lanthanum nickel ruthenium germanide LaNiRuGe$_2$ (I$\bar{4}$m2, No. 119) | r2SCAN meta-GGA | ρλ along the c-axis: 10.09 10⁻¹⁶ Ω m²
intermetallic MgZrCd (P4/nmm, No. 129) | DFT (PBEsol) | second-order elastic constant C$_{33}$: 86.87 GPa | second-order elastic constant C$_{44}$: 53.59 GPa | ħω_p (directional average): 4.464 eV | free-carrier plasma energy in the ab plane: 4.989 eV | intraband plasma energy for polarisation parallel to the c axis: 3.163 eV | ρ$_{0λ}$ averaged over transport directions: 14.46 10⁻¹⁶ Ω m²
silver mercury indium selenide AgHg$_2$InSe$_4$ (I$\bar{4}$2m, No. 121) | DFT-LDA (remark: doubtful: it includes the strain energy of another functional's geometry) | ΔE$_f$: -0.3 eV atom⁻¹
AcOH (R$\bar{3}$m, No. 166) | DFT-LDA | computed minimum direct band gap: 3.410 eV
B31 nickel monosilicide, -1% biaxial strain parallel to (100) | MS-PBEl | cell volume per atom: 12 Å^3/atom [measured: unstrained NiSi (Pnma): volume 12.09 Å³/atom (diffraction)]
silica (SiO$_2$) (C2, No. 5), uniaxial [100] strain of +0.75% | DFT (PBEsol) | min. optical phonon freq. at Γ (imag. as negative): 50.44 cm^-1 | average ε$_∞$: 2.058 | isotropically averaged refractive index n(λ → ∞): 1.435 [measured: unstrained SiO2 (amorphous): electronic permittivity 2.25; unstrained SiO2 (quartz, P3121): refractive index 1.5 (at 2000 nm)]
intermetallic MoPt$_2$ (Immm, No. 71), uniaxial [100] strain of -1% | MEAM (force field) (remark: without LO-TO splitting) | ω$_{max}$(Γ): 205 cm^-1
Au$_4$H$_4$SeS$_3$ (Cm, No. 8) | rVV10 (remark: doubtful: the cell and its end members may not have kept one structure) | ΔE$_{mix}$ vs. Aem2 AuHS and Aem2 AuHSe: 2.572 meV per atom